How well do first-principles methods describe GdNi4In (F-43m)?

Net moment
- measured: 1.15 μB (saturation moment per atom, powder, 2 K, SQUID magnetometry)
- calculated, PBEsol+U: 1.161 μB/atom
- calculated, MGGAC: 1.09 μB/atom
- calculated, r2SCAN-L: 1.171 μB/atom
- calculated, AM05+U: 1.161 μB/atom
- calculated, SCAN+rVV10: 1.138 μB/atom
- calculated, PBEsol+SOC: 1.152 μB/atom
- calculated, r2SCAN: 1.129 μB/atom
- calculated, HISS: 1.506 μB/atom
- calculated, PBEsol: 1.162 μB/atom

Lattice constant a
- measured: 7.059 Å (MgCu4Sn type)
- measured: 7.072 Å (polycrystal, powder X-ray diffraction)
- measured: 7.087 Å (295 K, powder X-ray diffraction)
- calculated, PBEsol: 6.965 Å